| compound | space group | case | measured | method | result |
|---|---|---|---|---|---|
| SrAl9ZrO15(BO3) | P63/m | - | - | r²SCAN | decomposition energy (negative if stable) -5 meV per atom |
| V2Mg2CuO8 | #14 | - | - | r2SCAN+U | formation enthalpy -2.40 eV per atom |
| MgIn2Te4 (magnesium indium telluride) | #82 | - | - | evGW0 | computed band gap 2.47 eV |
| CaCrO4 | I41/amd | - | formation enthalpy = -1402 kJ/mol (powder, 298 K, solid/gas equilibrium) | r²SCAN | formation enthalpy -2.53 eV per atom |
| LaTeF | P63/mmc | - | - | r²SCAN | net magnetic moment μ 0.00 μB per atom |
| defect chalcopyrite Hg2SnSe4 | I-4 | - | volume = 27.55 Å³/atom (diffraction) | HSE | V/N 29.2 A^3/atom |
| Y3AlO6 | R-3 | (21-31) surface | - | r²SCAN | γ_surf 1.29 J m-2 |
| TaNi4Al3 | R-3m | - | - | r2SCAN, at 300 K with vibrations | mean atomic volume at T = 300 K (r²SCAN, lattice vibrations included) 12.63 A^3/atom |
| NbMo5 | Cmmm | - | - | rev-vdW-DF2 | formation enthalpy -0.06 eV per atom |
| GaNi4Ge3 | #26 | - | - | r²SCAN | net magnetic moment μ 0.00 μB per atom |
| Nd3Ga5SiO14 | P3 | - | - | r2SCAN, for one domain at 0 K | magnitude of d33 along [001] 6.5 pC/N |
| wurtz-stannite ZnCu2GeTe4 | - | - | - | r²SCAN | formation enthalpy -0.23 eV per atom |
| Sr2CaUO6 | P21/c | temperature: 300, mass of: Sr, mass: 40.1 | - | Boltzmann equation in r2SCAN, with Sr's mass set to 40.1 | off-diagonal share of the phonon thermal conductivity at 300 K from r2SCAN Boltzmann transport with one atomic species assigned a different mass 14.59 %; relative weight of four-phonon processes in the scattering of heat-conducting phonons at 300 K after changing the mass of one atomic species (r2SCAN Boltzmann transport) 12.9 %; mean free path Λ50 at which the normalized cumulative κ_lat reaches 0.5 (r²SCAN BTE, one element's mass modified, T = 300 K) 31.7 nm; r2SCAN phonon thermal conductivity in the a direction at 300 K from Boltzmann transport theory with one element's mass artificially altered 3.47 W/(m·K); κL along b at 300 K (r2SCAN, phonon BTE, modified mass for one element) 3.22 W/(m·K); κL along c at 300 K (r2SCAN BTE, mass of one atomic species changed) 3.27 W/(m·K) |
| Ni10Sr2H | #65 | - | - | GGA-PBEsol | average transport spin polarization P (phonon scattering only) 19 %; maximum current spin polarization in any direction (electron–phonon scattering only) 21 %; abs(mean current spin polarization), e–ph scattering only 19 %; minimum eigenvalue of the electron-phonon resistivity tensor ρe-ph at 300 K 37.00 uOhm cm |
| ZnLi2SiSe4 | #82 | - | - | r2SCAN+rVV10 | V/N 22.4 A^3/atom |
| Ti7MnSr5Ba3O24 | #8 | - | - | Boltzmann equation in r2SCAN+U | r2SCAN+U BTE mode-averaged phonon linewidth normalized by frequency at 300 K 4.03 % |
| K3BAs2 | #15 | - | - | the Bethe-Salpeter equation for an X-ray absorption spectrum (on r2SCAN's bands) | BSE absorption cross-section at the first B K-edge peak 10.6 Mb |
| WCrFeO6 | #102 | temperature: 300, mass of: W, mass: 127.6 | - | Boltzmann equation in PET-OMat, on a structure that the potential relaxed and DFT didn't, with W's mass set to 127.6 | average κL at 300 K (MLIP, BTE, one element's mass modified) 14.33 W/(m·K); phonon thermal conductivity κph in the best heat-conducting direction at 300 K with the mass of one atomic species altered (Boltzmann transport, machine learning interatomic potential) 15.21 W/(m·K); Boltzmann-transport lattice thermal conductivity κl along the poorest-conducting direction at 300 K from a machine-learned force field after mass substitution on one element 13.89 W/(m·K); lattice thermal conductivity anisotropy ratio κ_max/κ_min at 300 K (BTE, machine-learned potential, one element's mass changed) 1.10; mean lattice thermal conductivity κl at 300 K from Boltzmann transport using an ML potential, with all elements monoisotopic and one assigned a different mass 14.39 W/(m·K); average fractional linewidth Γ/ω at T = 300 K from the ML-potential phonon BTE with a fictitious mass for one atomic species 1.35 % |
| CuHg2AlS4 | I-4 | - | - | ensemble Monte Carlo (on r2SCAN's valleys corrected by HSE06) | (v_peak − vd(2E_peak))/v_peak for electrons 27 %; peak electron drift velocity 1.73 10⁷ cm/s; field required for 90% of maximum electron velocity 32 kV/cm; electron mobility parallel to the electric field (Monte Carlo) 560 cm²/(V s); field Ep at the maximum of the electron velocity-field characteristic 44 kV/cm; ensemble-averaged electron energy at a field strength of 100 kV/cm 0.842 eV |
| SnMnZnO4 | #91 | temperature: 300 | - | Boltzmann equation in PET-OMat, on a structure that the potential relaxed and DFT didn't | MLIP-BTE average phonon linewidth normalized by frequency at 300 K 1.97 %; relative coherence contribution to the lattice thermal conductivity at 300 K (BTE, machine-learned potential) 4.87 %; relative weight of the four-phonon channel in the scattering of phonons that carry heat, from MLIP-based Boltzmann transport at 300 K 4.8 %; thermal-conductivity-weighted median phonon mean free path at 300 K from the BTE with a machine-learning interatomic potential 102.5 nm |
| RbAuTe | P63/mmc | (21-30) surface | - | r2SCAN+rVV10 | γ_surf 0.41 J m-2 |
| USc2O6 | #136 | - | - | r²SCAN | modulus of rigidity (G) 72 GPa; Young's modulus 190 GPa |
| V2Au3O8 | #2 | - | - | r2SCAN+U | ρ 7.43 g/cc; decomposition energy (negative if stable) 115 meV per atom; density of states at the Fermi level 0.07 per eV per atom |
| Hf2Ce5O12 | #12 | - | - | HSE | computed band gap 0.25 eV |